DFT results

According to LDA, Cs2FI (space group P4/mbm) has a mean atomic volume of 36.4 Å³/atom.
According to PBEsol, the cobalt cadmium boride CoCdB2 (space group Amm2, no. 38) (P = 7.5 GPa) has a mean atomic volume of 10.2 Å³/atom.
According to PET-OMat-S+D3(BJ) (machine-learned potential), the indium aluminum tin oxide InAlSn2O6 (space group R3, no. 146) (-1% (0001) biaxial strain) has a mean atomic volume of 12.4 Å³/atom.
According to PBEsol, the La-Zn compound LaZn2 (space group Imma, no. 74) has a mean atomic volume of 21.1 Å³/atom. Experiment gives it a volume of 23.00 Å³/atom (diffraction).
According to LDA, Cs2BrI (space group P4/mmm) has a mean atomic volume of 37.7 Å³/atom.
According to MACE-MPA-0 (machine-learned potential), PbGe2Se3 (space group P-3m1, no. 164) (-0.8% (0001) biaxial strain) has a mean atomic volume of 24.8 Å³/atom.
According to PBE, LaBi2FeO6 (space group R3) has a mean atomic volume of 15.7 Å³/atom.
According to PBE, InGa3AlSb5 (space group R3m) (-1% biaxial strain in the (0001) plane) has a mean atomic volume of 30.9 Å³/atom.
At the PBE level, bcc Fe (space group Im-3m) shows a mean atomic volume of 11.5 Å³/atom. Measurements on it find a volume of 11.64 Å³/atom (10 K, diffraction).
According to r2SCAN, TiNi2In (space group Fm-3m) (-0.75% biaxial strain in the (001) plane) has a mean atomic volume of 13.9 Å³/atom.
At the MACE-MPA-0 (machine-learned potential) level, MnNa2GeS4 (space group I-42m, no. 121) (-2.4% (110) biaxial strain) shows a mean atomic volume of 20.6 Å³/atom.
According to PET-OMat-S (machine-learned potential), the lanthanum lutetium yttrium oxide LaLuY2O6 (space group Pm, no. 6) (-1% strain applied along the [010] axis) has a mean atomic volume of 14.2 Å³/atom.
At the PBEsol level, ordered Cd0.5Zn0.5Te (space group P3m1, no. 156) (-0.8% (0001) biaxial strain) shows a mean atomic volume of 30.4 Å³/atom.
At the r2SCAN+D3(BJ)-ATM level, W3S5Se (space group Cm, no. 8) (+3% (001) biaxial strain) shows a mean atomic volume of 19.5 Å³/atom.
According to PET-MAD-S 1.6 (machine-learned potential), the scandium indium aluminum nitride ScInAl2N4 (space group Pm, no. 6) has a mean atomic volume of 12.5 Å³/atom.
According to PBEsol, the Co-Cu compound Co3Cu (space group Cmmm, no. 65) has a mean atomic volume of 10.6 Å³/atom.
According to rev-vdW-DF2, the tungsten tantalum tin sulfide W2TaSnS8 (space group P-6m2, no. 187) has a mean atomic volume of 19.3 Å³/atom.
According to Buckingham (force field), rutile (TiO2) (+1.5% strain applied along the [110] axis) has a mean atomic volume of 10.2 Å³/atom. When unstrained TiO2 (P42/mnm) is measured, the volume is 10.40 Å³/atom (diffraction).
At the PBE level, Ag6SbBi (space group P-6m2, no. 187) shows a mean atomic volume of 22.5 Å³/atom.
At the PBEsol level, the lead magnesium sulfide PbMg3S4 (space group R3m, no. 160) shows a mean atomic volume of 25.0 Å³/atom.
According to PBEsol, AuIn2Sn2Sb (space group R3m) (-1.2% biaxial strain in the (0001) plane) has a mean atomic volume of 26.6 Å³/atom.
According to PBEsol, In2GaAlSb4 (space group P3m1) (+2.4% biaxial strain in the (0001) plane) has a mean atomic volume of 32.8 Å³/atom.
According to PBEsol, ordered CdS0.5Se0.5 (space group I212121, no. 24) (-1% (001) biaxial strain) has a mean atomic volume of 26.3 Å³/atom.
According to Tersoff (force field), GeSi3 (space group C2) (-3% biaxial strain in the (001) plane) has a mean atomic volume of 21.1 Å³/atom.